Computed values

CeRuSn (C2/m) / r2SCAN+rVV10 / volume 22.5 Å³ per atom
GeO (P4/nmm) / r2SCAN+rVV10 / volume 13.6 Å³ per atom
AcAs (Fm-3m) / r2SCAN+rVV10 / volume 33.0 Å³ per atom
Sc2Ni21B6 (Fm-3m) / DFT (r2SCAN) / volume 9.9 Å³ per atom; vs experiment: volume = 10.25 Å³/atom (293 K, diffraction)
Sr5Bi2O2 (P4/mmm) / r2SCAN+rVV10 / volume 28.5 Å³ per atom
NpRu2Zn (P4/mmm) / DFT (r2SCAN) / volume 15.9 Å³ per atom
Pd16C (Im-3m), spin-unpolarized / DFT (r2SCAN) / volume 14.5 Å³ per atom
Sr8Ca15VSb16 (Cm) / HSEsol / volume 35.0 Å³ per atom